At the HSE06@PBE level, α-rhodium sesquioxide (+0.8% equibiaxial strain in (0001)) shows a calculated bandgap energy of 1.89 eV. Experiment gives unstrained Rh2O3 (Rh2O3-I, corundum, R-3c) an optical gap of 1.22 eV (indirect, weak transition near 830 nm, reflectance). According to GGA-PBEsol, Li3N (P6/mmm) (+1% biaxial strain in the (0001) plane) has a calculated bandgap energy of 1.06 eV. As measured, unstrained Li3N (hexagonal alpha-Li3N, P6/mmm) has a band gap of 2.18 eV (single crystal, optical measurement).